Simulation summary

r2SCAN+D4 gives the In5P3Sb2(11-20) surface [R3m, No. 160] (6.5 Å film) an E_surf of 0.63 J/m2. PBE predicts that a freestanding sheet of Ga2SeS has a computed largest gap near EF of 2.015 eV and a computed HOMO-LUMO energy gap ΔEHL of 2.015 eV. PBE gives Cd4Hg4SSeTe6 [Pmm2, No. 25] a formation energy of -0.31 eV atom⁻¹. mBJ gives PbAl2SnO6 [R3, No. 146] a conduction-band effective mass of 0.67 m0. MS2 gives the scheelite-type RbTcO4(001) surface (13.1 Å film) an electron affinity χ of 3.87 eV. rev-vdW-DF2 predicts that the alpha-LiSiNO(100) surface (10.4 Å film) has an E_vac − E_VBM of 6.20 eV. HSE06 predicts that Hg_Al (site 3 of 4) in GaAl2N3 [P3m1, No. 156] (1 in 16) has a computed largest gap near EF of 2.684 eV, a computed HOMO-LUMO energy gap ΔEHL of 0.000 eV, a net μ_spin per cell of 1 Bohr magnetons and a maximum local spin moment of 0.230 Bohr magnetons. As measured, GaAl2N3 (alloy, P63mc) has a band gap of 4.87 eV (film, optical transmittance and reflectance). PBE predicts that GaAlS3 [C2/m, No. 12] has an average volume per atom of 19.5 Å³ per atom. r2SCAN gives Cl_Se (site 1 of 2) in WSeS [P-6m2, No. 187] (25% Cl) (remark: doubtful) a net μ_spin per cell of 0.120 Bohr magnetons and a maximum local spin moment of 0.105 Bohr magnetons. vdW-DF-C09 gives a (110)-oriented film of MnNi2Si (about 8 Å thick, with Fe for the outermost Mn) an electron work function of 4.69 eV. PBE predicts that Nb_Zr in rock-salt ZrN (6.25% Nb) has a lattice parameter a of 4.585 Å, a mean dopant–neighbour distance over the 6 closest atoms of 2.299 Å and a relative variation of the volume per atom of -0.731 %. MACE-MPA-0+D3(BJ) (machine-learned potential) gives MgCdSe2 [R3m, No. 160] a formation energy of -0.91 eV atom⁻¹. LDA predicts that the LaNi2Si(11-20) surface [R-3m, No. 166] (4.0 Å film) has an electron work function of 3.99 eV. RPBE gives B2 LiPd an electronic density of states near the Fermi level (within about 0.4 eV) of 0.316 states/eV per atom. PBEsol predicts that Cd_In in Cu2InScO4 [P2/m, No. 10] (1 in 4) has a lattice parameter a of 5.651 Å, a b-axis length of 3.248 Å, a c of 6.017 Å, a mean dopant–neighbour distance over the 6 closest atoms of 2.294 Å and a relative variation of the volume per atom of 0.417 %. PBEsol predicts that a (101)-oriented film of Ni2TlS2 (about 7 Å thick, with O for the outermost S) has an average nearest-neighbor distance of 2.125 Å, a thickness excluding van der Waals radii of 5.701 Å and a minimum distance d_min from a substitution site to any atom in the rest of the slab of 1.876 Å. PBEsol predicts that the CdZnTe2(11-20) surface [R3m, No. 160] (4.4 Å film) has an average nearest-neighbor distance of 2.606 Å, an extent of the slab's atomic coordinates along the surface normal of 2.906 Å and a minimum interatomic distance of 2.553 Å. PBE gives the HfTiO4(100) surface [Pmn21, No. 31] (5.8 Å film) an electron affinity χ of 3.53 eV. MS2 gives OsRuAl4 [C2/m, No. 12] (remark: doubtful: the gap is so narrow that the bands may be inverted) a hole effective mass mh* harmonically averaged over directions of 0.225 m0. PBEsol gives Mo3Re [Pm-3n] an average volume per atom of 15.3 Å³ per atom. PBEsol predicts that the zinc-blende CdO(110) surface (7.2 Å film) has an E_vac − E_VBM of 5.82 eV. LDA gives C1b NiMnSb (remark: doubtful: it includes the strain energy of another functional's geometry) a formation energy of 0.03 eV atom⁻¹. PBEsol gives InGa5P3Sb2As [Pm, No. 6] an average distance between As and its 4 nearest neighbours of 2.512 Å and an average distance between Sb and its 4 nearest neighbours of 2.605 Å. PBEsol gives the CaMgH4(100) surface [P21/m, No. 11] (11.5 Å film) an E_vac − E_VBM of 5.72 eV.